DFT results

BaReSbBi (space group I4/mmm) | r2SCAN (remark: doubtful) | electronic density of states near the Fermi level (within about 0.2 eV): 0.555 states/eV per atom
WZ indium phosphide | PBEsol | V/N: 25 Å^3/atom [experiment: InP (F-43m): volume 25.41 Å³/atom (diffraction)]
ZnCa2P2 (space group I4/mmm) | PBEsol (remark: without LO-TO splitting) | ω_max(Γ): 420 cm⁻¹
AlSc2N3 (space group P-3m1), ε_[0001] = -0.8%, uniaxial | PBEsol0 | calculated minimum direct band gap: 3.669 eV
β-silicon nitride, initial symmetry P63/m | revPBE (remark: doubtful: it includes the strain energy of another functional's geometry) | relative energy E_rel (reference: P31c structure): 1.10 meV per atom
GaTlF4 (space group I-4m2) | PET-MAD-S 1.6 (machine-learned potential) | lowest ω_opt(Γ) (< 0 if imaginary): -56.53 cm⁻¹
MoHfO5 (space group Pm) | PBE | V/N: 14 Å^3/atom
bcc lithium | PBE | V/N: 20 Å^3/atom [experiment: volume 21.63 Å³/atom (293 K, diffraction)]
Sn2AsI (space group R-3m), external pressure of 3 GPa | LDA | calculated VBM–CBM gap: 0.0 eV
CdPtHf4 (space group C2/m) | PBE | ΔH_f: -0.4 eV atom⁻¹
NbTaN2 (space group C2/m) | MACE-MPA-0 (machine-learned potential) | V/N: 11 Å^3/atom
W3MoS8 (space group P-6m2), +0.75% biaxial strain in the (0001) plane | GFN1-xTB (tight binding) | V/N: 17 Å^3/atom
CuCo (space group P63/mmc) | r2SCAN | lattice parameter a: 2.475 Å | lattice constant c: 8.490 Å | mass density: 9.034 g/cm³ | average distance from each atom to its closest neighbor: 2.475 Å
Ga4P2AsSb (space group Amm2), ε_[100] = +3%, uniaxial | r2SCAN+D4 | calculated minimum direct band gap: 0.498 eV
Lu2Ru2GeSi (space group Pmn21) | PET-OMAD-S (machine-learned potential) | bulk modulus B: 134 GPa
Ta2NbN3 (space group R32), -1.6% biaxial strain in the (10-10) plane | r2SCAN (remark: doubtful: so small a gap may close between the k-points) | calculated VBM–CBM gap: 0.1 eV